{"formula": "GdSn2", "sg": "Cmcm", "xc": "DFT-PBEsol", "a-axis lattice constant [Å]": 4.421, "b lattice parameter [Å]": 16.14, "lattice constant c [Å]": 4.309, "theoretical density [g/cm^3]": 8.527, "mean NN distance [Å]": 3.068, "minimum nearest-neighbour distance [Å]": 2.982, "experiment": "a = 4.423, b = 16.498, c = 4.327 Å (single crystal, 200 K, single-crystal X-ray diffraction, on the paper's own axes)"}
{"formula": "FrRb3Se2", "sg": "P-4m2", "xc": "DFT (r2SCAN)", "a-axis lattice constant [Å]": 5.804, "lattice constant c [Å]": 8.207}
{"formula": "zinc silicate-V", "case": "selenium dopant on an oxygen site (site 1 of 4), sublattice concentration 1/16", "xc": "hybrid DFT (HSE06)", "a-axis lattice constant [Å]": 5.709, "b lattice parameter [Å]": 11.91, "lattice constant c [Å]": 8.759, "mean dopant-site bond length (CN = 2) [Å]": 2.196, "relative change in mean atomic volume [%]": 7.064}
{"formula": "BiAcK2Te4", "sg": "No. 10", "xc": "DFT (r2SCAN)", "a-axis lattice constant [Å]": 8.162, "b lattice parameter [Å]": 4.719, "lattice constant c [Å]": 8.674, "theoretical density [g/cm^3]": 5.366, "mean NN distance [Å]": 3.312, "lattice angle β of the conventional cell [°]": 108.4}
{"formula": "molybdenum oxytrichloride", "sg": "No. 14", "xc": "r2SCAN+rVV10", "a-axis lattice constant [Å]": 5.642, "b lattice parameter [Å]": 13.39, "lattice constant c [Å]": 6.023}
{"formula": "MoLuO4", "sg": "No. 15", "xc": "DFT (r2SCAN)", "a-axis lattice constant [Å]": 6.884, "b lattice parameter [Å]": 10.85, "lattice constant c [Å]": 5.022}
{"formula": "Ag2ScNaCl6", "sg": "No. 146", "case": "mercury dopant on a silver site (site 2 of 2), sublattice concentration 1/8", "xc": "hybrid DFT (HSE06)", "a-axis lattice constant [Å]": 6.870, "lattice constant c [Å]": 18.34, "mean dopant-site bond length (CN = 6) [Å]": 3.062, "relative change in mean atomic volume [%]": 1.468}
{"formula": "Al26ScTi9", "sg": "No. 139", "xc": "DFT (r2SCAN)", "a-axis lattice constant [Å]": 11.57, "lattice constant c [Å]": 8.538}
{"formula": "MnAsS4", "case": "germanium dopant on an arsenic site in a sheet, sublattice concentration 1/6", "xc": "DFT (r2SCAN)", "a-axis lattice constant [Å]": 3.400, "b lattice parameter [Å]": 5.942, "thickness between the outermost atoms [Å]": 2.720, "mean dopant-site bond length (CN = 6) [Å]": 2.403, "ΔA_atom/A_atom [%]": -0.102}
{"formula": "SrSbO2Cl", "sg": "No. 63", "xc": "DFT (r2SCAN)", "a-axis lattice constant [Å]": 5.677, "b lattice parameter [Å]": 12.15, "lattice constant c [Å]": 5.455}
{"formula": "TiPo", "sg": "No. 194", "case": "manganese dopant on a titanium site, sublattice concentration 1/18", "xc": "DFT-PBEsol", "a-axis lattice constant [Å]": 3.878, "lattice constant c [Å]": 7.099, "mean dopant-site bond length (CN = 6) [Å]": 2.779, "relative change in mean atomic volume [%]": 2.525}
{"formula": "Ti2AlC MAX phase", "sg": "P63/mmc", "case": "Sn substituting for Al, 25% Sn", "xc": "DFT (r2SCAN)", "a-axis lattice constant [Å]": 3.084, "lattice constant c [Å]": 13.71, "mean dopant-site bond length (CN = 12) [Å]": 3.018, "relative change in mean atomic volume [%]": 1.910}
{"formula": "AlInCu2O4", "sg": "No. 44", "case": "germanium dopant on an aluminum site, sublattice concentration 1/4", "xc": "DFT (r2SCAN)", "a-axis lattice constant [Å]": 3.070, "b lattice parameter [Å]": 22.91, "lattice constant c [Å]": 5.460, "mean dopant-site bond length (CN = 6) [Å]": 1.970, "relative change in mean atomic volume [%]": 2.040}
{"formula": "BaLaAsSe", "sg": "R3m", "xc": "hybrid DFT (HSE06)", "a-axis lattice constant [Å]": 4.496, "lattice constant c [Å]": 22.57, "theoretical density [g/cm^3]": 5.422, "mean NN distance [Å]": 3.134, "mean As–neighbor distance (6 nearest neighbors) [Å]": 3.170}
{"formula": "Ti3SnO7", "sg": "No. 11", "xc": "DFT (r2SCAN)", "a-axis lattice constant [Å]": 6.562, "b lattice parameter [Å]": 3.780, "lattice constant c [Å]": 10.75}
{"formula": "Sr2Cu6As5", "sg": "I4/mmm", "xc": "DFT (r2SCAN)", "a-axis lattice constant [Å]": 4.213, "lattice constant c [Å]": 26.21, "theoretical density [g/cm^3]": 6.647, "mean NN distance [Å]": 2.592, "minimum nearest-neighbour distance [Å]": 2.474}
{"formula": "CsCl-type RuV", "case": "indium dopant on a vanadium site, dopant: In, 12.5%", "xc": "DFT (r2SCAN)", "a-axis lattice constant [Å]": 3.025, "mean dopant-site bond length (CN = 8) [Å]": 2.703, "relative change in mean atomic volume [%]": 3.956}
{"formula": "PdTl2Br4", "sg": "No. 123", "xc": "DFT (r2SCAN)", "a-axis lattice constant [Å]": 7.498, "lattice constant c [Å]": 4.339}
{"formula": "copper sulfate", "case": "2D form", "xc": "DFT-PBEsol", "a-axis lattice constant [Å]": 4.776, "b lattice parameter [Å]": 6.738, "thickness between the outermost atoms [Å]": 3.009}
{"formula": "Zn4Hg2InCd5S12", "sg": "No. 156", "case": "middle pair", "xc": "DFT (r2SCAN)", "a-axis lattice constant [Å]": 8.076, "lattice constant c [Å]": 20.20, "minimum distance between the two indium atoms [Å]": 5.884}
{"formula": "Ru2SrO6", "sg": "No. 162", "case": "yttrium dopant on a ruthenium site, dopant: Y, 25%", "xc": "DFT (r2SCAN)", "a-axis lattice constant [Å]": 5.368, "lattice constant c [Å]": 5.157, "mean dopant-site bond length (CN = 6) [Å]": 2.205, "relative change in mean atomic volume [%]": 4.853}
{"formula": "NbTi2Zr4N7", "sg": "No. 166", "case": "carbon dopant on a nitrogen site (site 3 of 4), dopant: C, 3.57%", "xc": "DFT (r2SCAN)", "a-axis lattice constant [Å]": 3.158, "lattice constant c [Å]": 54.31, "mean dopant-site bond length (CN = 6) [Å]": 2.203, "relative change in mean atomic volume [%]": 0.296}
{"formula": "VHfO4", "sg": "No. 12", "case": "scandium dopant on a vanadium site, sublattice concentration 1/6", "xc": "hybrid DFT (HSE06)", "a-axis lattice constant [Å]": 12.69, "b lattice parameter [Å]": 3.860, "lattice constant c [Å]": 6.732, "average nearest-neighbor distance at the doped site [Å]": 1.896, "relative change in mean atomic volume [%]": 1.564}
{"formula": "potassium hydrosulfide", "sg": "No. 63", "case": "phosphorus dopant on a sulfur site, sublattice concentration 1/8", "xc": "hybrid DFT (HSE06)", "a-axis lattice constant [Å]": 4.701, "b lattice parameter [Å]": 7.107, "lattice constant c [Å]": 8.508, "average nearest-neighbor distance at the doped site [Å]": 1.430, "relative change in mean atomic volume [%]": 1.713}